Calculated properties

Rb3Cu3As2 (R-3m) / hybrid DFT (HSE06) / cell volume per atom: 28.0 Å^3/atom
FeCl3 (R-3c) / r2SCAN+U / cell volume per atom: 21.7 Å^3/atom; vs experiment: FeCl3 (R-3): volume = 23.12 Å³/atom (diffraction)
CdFeF₆ (No. 5) / r2SCAN+U / cell volume per atom: 13.3 Å^3/atom
InSBr (No. 14) / DFT (r2SCAN) / cell volume per atom: 28.3 Å^3/atom